formula, symmetry, system, theory, remark, mean atomic volume [Å³ per atom], experimental value
CrB-type zirconium monosilicide, -, -, DFT-HSE06, -, 17, volume 17.49 Å³/atom (diffraction)
tetragonal CuRuTi2, P4/mmm, -, PET-OMat-S (machine-learned potential), -, 15, -
orthorhombic bismuth vanadate, Cmcm, -, DFT-r2SCAN, -, 16, BiVO4 (Pbcn): volume 13.46 Å³/atom (diffraction)
C14H10N2, P21/c, -, PBEsol+D3, -, 8, "volume 9.51 Å³/atom (296 K, diffraction)"
monoclinic GeH2I2, C2/m, -, rVV10, doubtful: it relaxed to a cell whose proportions differ from the given one's by over 8%, 27, -
hexagonal Hf3Zr3RhSb2, P-62m, -, PET-MAD-S 1.6 (machine-learned potential), -, 21, -
orthorhombic Hg2Cd3Se4Te, Imm2, +2% biaxial strain in the (100) plane, MACE-MPA-0 (machine-learned potential), -, 33, -
Ta3Mn2Ag, P4/mmm, -, SG4, -, 15, -
tetragonal ScB4As5, I-4, -, DFT-r2SCAN, -, 16, -
monoclinic Cu4LiAl, C2/m, -, HISS, doubtful: it relaxed to a cell whose proportions differ from the given one's by over 8%, 13, -
hexagonal Ti3C2As, P63/mmc, -2% biaxial strain in the (10-10) plane, DFT-PBEsol, -, 12, -
Pu4SeS3, Pm-3m, +0.8% biaxial strain in the (001) plane, SevenNet-l3i5 (machine-learned potential), -, 23, -
Co7Ag, Fmm2, +2% biaxial strain in the (001) plane, DFT-PBEsol, -, 11, -
Ti2Nb5, C2/m, -, MACE-MPA-0 (machine-learned potential), -, 18, -
Ta5Ti3, P4/mmm, -, DFT-r2SCAN, -, 18, -
CS14, R-3m, -, rev-vdW-DF2, -, 25, volume 25.30 Å³/atom (diffraction)
trigonal indium monosulfide, P-3m1, -, PET-OMAD-S+D3(BJ) (machine-learned potential), -, 24, InS (Pnnm): volume 23.29 Å³/atom (diffraction)
Ga2Al8P4Sb5As, C2, +1% biaxial strain in the (001) plane, DFT-HSE06, -, 25, -
monoclinic C10H6Ga2F4N4, C2/m, +1.5% uniaxial strain along [001], r2SCAN+D3(BJ), -, 12, -
Cu2CoAl2, I4/mmm, -, DFT-r2SCAN, -, 13, -
monoclinic Ca4MgCdP2As2, Cm, +1% biaxial strain in the (001) plane, DFT-PBEsol, -, 24, -
hexagonal TiCrP, P-62m, +1.6% biaxial strain in the (0001) plane, PET-OMat-S (machine-learned potential), -, 13, unstrained TiCrP (P-62m): volume 12.96 Å³/atom (diffraction)
orthorhombic GeBi2S2Te2, Pmm2, -, DFT-PBEsol, -, 29, -
MnCoB2, Pmc21, at 6 GPa, MACE-MPA-0 (machine-learned potential), -, 8, -